compound	space group	theory	remark	incompressibility [GPa]	expt.
AlMgY2	P4/mmm	PBEsol	-	55	-
CuAu-ordered CuInS2	-	optB88-vdW	-	65	CuInS2 (chalcopyrite, I-42d): bulk modulus = 71.1 GPa
ZnPtHf4	P4/mmm	PBEsol	-	138	-
ThNa2As2	P-3m1	PBEsol+D4+SOC	-	48	-
ordered GaMo0.5W0.5O4F	P-4m2	PBEsol	-	101	-
Al6PdY2	P-3m1	PBEsol	-	91	-
TiGa3AlO8	Cm	PBEsol	-	164	-
AgLi3Y2Ba2	I4mm	SevenNet-l3i5 (machine-learned potential)	doubtful: it relaxed to a cell whose proportions differ from the given one's by over 8%	21	-
Sc2YMgO	P4/mmm	MACE-MPA-0 (machine-learned potential)	-	85	-
BiInK2Cl6	R3	SevenNet-l3i5 (machine-learned potential)	-	14	-
In2AlBaGe	Imm2	PET-OMat-S (machine-learned potential)	-	39	-
YNiGa	P63/mmc	PET-OMat-S (machine-learned potential)	-	88	-
ordered Ta0.75Nb0.25As0.5P0.5	Cm	PET-MAD-S 1.6 (machine-learned potential)	-	164	-
SrCa3S4	P4/mmm	PET-OMAD-S (machine-learned potential)	-	57	-
V3Ta2C2N3	P3m1	SevenNet-l3i5 (machine-learned potential)	-	355	-
PbCdBe2Se4	I-4	PET-OMat-S (machine-learned potential)	-	48	-
PtCsO6I	P312	MACE-MPA-0 (machine-learned potential)	-	29	-
NbSn2Te2	I4/mmm	r²SCAN+D3(BJ)	-	47	-
NiRhY2	P4/mmm	PBEsol	-	105	-
Ta5Cr	P4/mmm	MACE-MPA-0 (machine-learned potential)	-	222	-
NiSe6Br2	P-1	rVV10	-	23	-
Zn5MgTeSSe4	Cm	MACE-MPA-0+D3(BJ) (machine-learned potential)	-	59	-
TiSiO4	P2/c	PBEsol	-	262	-
Au3V4	P6/mmm	PBEsol	-	185	-
HgBa2O3	R-3m	PET-OMat-S+D3(BJ) (machine-learned potential)	-	57	-
W2TaC2	Immm	SevenNet-l3i5 (machine-learned potential)	-	291	-
Rh2CoAl4	R-3m	HSE06	-	169	-
hcp Sr	P6_3/mmc	PET-OMAD-S (machine-learned potential)	-	12	Sr (Fm-3m): bulk modulus = 12.4 GPa (quoted experiment)
In2WO6	P-31m	HSE12+SOC	-	226	-
PbMn3	P6_3/mmc	PET-OMat-S (machine-learned potential)	-	164	-
NbSiP	P4/nmm	PBEsol	-	182	-
ordered Cs0.5Rb0.5VN2	F-43m	PBEsol+SOC	-	112	-